DFT results

crystal & space group & case & experiment & functional & remark & result \\
\hline
Fe2CoNi2Ir7 & Cmm2 & 2 + 2 superlattice & - & r2SCAN & doubtful & volume 13 Å³/atom \\
Au1 Ba1 Mg2 Zn1 & I4mm & - & - & SevenNet-0 (machine-learned potential) & doubtful: it relaxed to a cell whose proportions differ from the given one's by over 8% & bulk modulus 34 GPa \\
B27-titanium monoboride & - & - & volume = 10.67 Å³/atom (diffraction) & PBEsol & - & volume 10 Å³/atom \\
Ta1 Ti1 W2 & P4/mmm & (1,1) superlattice & - & PET-MAD-S 1.6 (machine-learned potential) & - & volume 16 Å³/atom \\
ScCu2Ag3 & Imm2 & - & - & MS-PBEl & doubtful: it includes the strain energy of another functional's geometry & formation energy -0.1 eV/atom \\
Pd1 Pt1 V1 & Pmmm & (1,1) superlattice & - & LDA & - & formation energy -0.5 eV/atom \\
Cu1 Ni1 & P$\bar{3}$m1 & (4,4) superlattice & - & SOGGA & - & volume 11 Å³/atom \\
Al1 Ga1 Sn4 Y4 & Pmmm & (1,1) superlattice & - & PET-OMat-S (machine-learned potential) & - & volume 26 Å³/atom \\
In1 Sn1 & P4/mmm & (3,3) superlattice & - & HSE12s & - & density of states within about 0.4 eV of the Fermi level 0.419 states/eV per atom \\
Rh1 S1 Si1 & P2$_{1}$/c & - & - & MACE-MPA-0 (machine-learned potential) & - & formation energy -0.6 eV/atom \\
Co1 Ga3 Mg2 Rh1 & P2/m & (2,2) superlattice & - & PBEsol & - & formation energy -0.4 eV/atom \\
Ge2 Hf1 O8 Ti1 & P2/c & (2,2) superlattice & - & PBEsol & - & median energy of the optical transitions 7.203 eV \\
Au1 Pd1 Pt1 Ti1 & I$\bar{4}$m2 & - & - & SevenNet-l3i5 (machine-learned potential) & - & bulk modulus 189 GPa \\
Ge1 Pt1 Si1 Y1 & Amm2 & (1,1) superlattice & - & PBEsol & - & volume 19 Å³/atom \\
In1 N2 Ti6 Tl1 & P4/mmm & (1,1) superlattice & - & r2SCAN & - & density of states within about 0.4 eV of the Fermi level 1.021 states/eV per atom \\
Y4Ru2Zn2BC & P4/mmm & 1 + 1 superlattice & - & HSE06 & - & density of states within about 0.4 eV of the Fermi level 0.382 states/eV per atom \\
Cu6 Li1 Pd1 & P4/nmm & (2,2) superlattice & - & PBEsol & - & bulk modulus 138 GPa \\
Fe3C & P6322 & - & - & r2SCAN & - & density of states within about 0.4 eV of the Fermi level 0.643 states/eV per atom; spin polarisation near the Fermi level -51.56 %; largest spin moment on one atom 2.440 μB \\
ordered Sr$_{0.5}$Ca$_{0.5}$Ir & Pmc2$_{1}$ & - & - & LDA & - & density of states within about 0.4 eV of the Fermi level 0.559 states/eV per atom \\
zinc diarsenide & I4$_{1}$22 & - & - & PBEsol & - & elastic constant C44 43.27 GPa; Poisson's ratio (Hill average) 0.266 \\
RuNi & P4/nmm & - & - & PBEsol & - & formation energy 0.1 eV/atom \\
chalcopyrite zinc germanium arsenide & I$\bar{4}$2d & - & volume = 22.40 Å³/atom (diffraction) & r2SCAN & - & volume 23 Å³/atom \\
Cd1 Se1 Sn1 & Cmme & - & - & SCAN & doubtful: it includes the strain energy of another functional's geometry & formation energy -0.2 eV/atom \\
Ba1 Ga1 Ge2 Pt1 & I4mm & - & - & r²SCAN+SOC & - & density of states within about 0.4 eV of the Fermi level 0.329 states/eV per atom \\
Co2 Ni1 Ru3 & P3m1 & - & - & PBEsol & - & net magnetic moment 0.6 μB/atom \\
A15 Ta$_{3}$Pt & - & - & - & PET-MAD-S 1.6 (machine-learned potential) & - & volume 17 Å³/atom \\
hcp aluminum & - & - & Al (Fm-3m): volume = 16.60 Å³/atom (diffraction) & HSE06 & - & volume 16 Å³/atom \\
Cs2Cd2SbBi & P4mm & - & - & LAK & - & calculated band gap 0.0 eV \\
Br6 Cd1 Cs2 Mn1 & P$\bar{6}$m2 & (2,2) superlattice & - & PBEsol & not the ground state & bulk modulus 14 GPa \\
As1 B4 P2 Sb1 & Pm & (1,1) superlattice & - & MGGAC & - & calculated band gap 0.8 eV \\
Ge2 Mn1 Nd2 Re1 & P$\bar{4}$m2 & (1,1) superlattice & - & PBEsol & - & net magnetic moment 1.7 μB/atom \\
Ag2 Al3 Cu1 W2 & P4mm & - & - & EAM (force field) & - & bulk modulus 124 GPa \\